Calculated properties

Compound & Symmetry & System & Method & Result & lab value \\
\hline
AlGa$_{3}$N$_{4}$ & P-43m, cubic & - & HSE06 hybrid DFT & calculated energy gap 3.64 eV & AlGa3N4 (alloy, P63mc): band gap 3.95 eV (film, 106 nm, 300 K, spectroscopic ellipsometry) \\
Mg2C3 & Pnnm & -3.6% biaxial strain in the (001) plane & DSH & calculated minimum vertical band gap 4.275 eV & - \\
MgZn$_{3}$S$_{4}$ & Amm2, orthorhombic & - & rev-vdW-DF2 & calculated minimum vertical band gap 2.161 eV & Zn0.75Mg0.25S (alloy, P63mc): band gap 3.95 eV (film, 300 K, optical transmission) \\
Na$_{4}$RaP$_{2}$ & R-3m, rhombohedral & - & PET-MAD-S 1.6+D3(BJ) (machine-learned potential) & V/N 25.6 Å³ per atom & - \\